Computed values

1. SrBC₂Br [P2₁, monoclinic]: DFT-r2SCAN volume 16.7 Å³/atom
2. CsZnCl₃ [Pnma, orthorhombic]: r2SCAN+rVV10 volume 28.4 Å³/atom
3. BaCrSe₂ [Pnma, orthorhombic]: DFT-PBE volume 28.9 Å³/atom
4. Sc₂GaAs [Cmcm, orthorhombic]: DFT-r2SCAN volume 20.4 Å³/atom
5. BaPb2F6 [P-3m1]: PBE0 volume 18.3 Å³/atom
6. LiAlS2 [P-4m2]: r2SCANh volume 19.4 Å³/atom
7. BHS [P213]: DFT-PBE volume 11.1 Å³/atom
8. TiOI [Pmmn, orthorhombic]: r2SCAN+rVV10 volume 21.4 Å³/atom
9. CrNbN [P4/nmm, tetragonal]: DFT (LDA) volume 10.7 Å³/atom [experimental value: volume 11.36 Å³/atom (diffraction)]
10. RbAgPo [Pnma, orthorhombic]: r2SCAN+rVV10 volume 32.1 Å³/atom
11. Cr₃AlC [Pm-3m, cubic], no spin: DFT-r2SCAN volume 11.2 Å³/atom
12. Sr₃Lu₉O₁₅N [Pm, monoclinic]: DFT-HSE06 volume 13.7 Å³/atom